Computed values

* Al₄Cu₃Ru (#123): HSE12s near-Fermi-level density of states (DOS, window half-width ≈ 0.2 eV) 0.301 states/eV per atom, shear modulus (VRH average) 57.95 GPa, E_Hill 152.8 GPa, elastic tensor component C11 255.7 GPa, elastic tensor component C12 45.12 GPa, elastic tensor component C13 122.9 GPa
* Al₂Cu₂AgRh₃ (#47): r2SCAN+rVV10 near-Fermi-level density of states (DOS, window half-width ≈ 0.2 eV) 0.374 states/eV per atom
* HgCdSSe (#156), biaxial ε∥ = -0.8%, (0001) plane: PBEsol+D3(BJ) (remark: without LO-TO splitting) highest optical phonon frequency at Γ 276 1/cm
* Ca₂SnO₄ (dicalcium stannate) (#55), biaxial ε∥ = -1.5%, (010) plane: DFT (PBEsol) average volume per atom 12.8 Å³ per atom [lab value: unstrained Ca2SnO4 (Pbam): volume 13.02 Å³/atom (diffraction)]
* NaSnCl₃ (sodium trichlorostannate) (#6): SOGGA calculated E_gap 2.85 eV
* NaICl₂ (#194): SOGGA11 elastic tensor component C13 8.71 GPa, elastic tensor component C33 47.50 GPa, elastic tensor component C44 1.95 GPa, Poisson's ratio (Voigt–Reuss–Hill average) 0.355, polycrystalline P-wave velocity 2.930 km/s, transverse sound velocity vt of the polycrystalline aggregate 1.389 km/s
* CaCrF6 (Fm-3m): SCAN near-Fermi-level density of states (DOS, window half-width ≈ 0.2 eV) 0.923 states/eV per atom, spin polarization P close to the Fermi level 100 %, largest atomic spin magnetic moment 1.997 Bohr magnetons
* SnCd₂Pb₂Se₅ (#2), under 4 GPa pressure: SG4 (remark: doubtful: the gap is so narrow that the bands may be inverted) electron band mass 0.30 m₀
* CdAlF5 (Immm), on the lattice of CuAlF5: r2SCAN meta-GGA strong-absorption onset (α = 10 μm⁻¹) 8.014 eV, reflectance at 589 nm 2.927 %, index of refraction n for 589 nm light 1.413, extinction coefficient κ (λ = 589 nm) 0.000, index of refraction n for 193 nm light 1.509, extinction coefficient κ (λ = 193 nm) 0.000
* Al₁₂W₂NbTi (#47): HSE06 hybrid DFT average volume per atom 15.2 Å³ per atom
* SiC2N4 (Pn-3m), +2% biaxial strain in the (001) plane: vdW-DF2 average volume per atom 21.2 Å³ per atom
* C₁₄H₄Te₁₂ (#2): HSEsol+SOC calculated E_gap 0.88 eV
* Sc₂NaSbO₆ (#146): DFT (PBEsol) formation energy from the elements -2.64 eV atom⁻¹
* NiAs-type IrSn (P63/mmc), -0.75% biaxial strain in the (11-20) plane: HSE06 hybrid DFT calculated E_gap 0.00 eV
* SnSe₂ (stannic selenide) (#140): HSE06 hybrid DFT calculated E_gap 0.00 eV [lab value: SnSe2 (P-3m1): band gap 1.0 eV]
* Al₆Ru₂Mo (#69), biaxial ε∥ = -1%, (001) plane: r2SCAN meta-GGA near-Fermi-level density of states (DOS, window half-width ≈ 0.2 eV) 0.643 states/eV per atom, strain energy Es 2.886 meV atom⁻¹, average in-plane stress (tensile positive) -3.218 GPa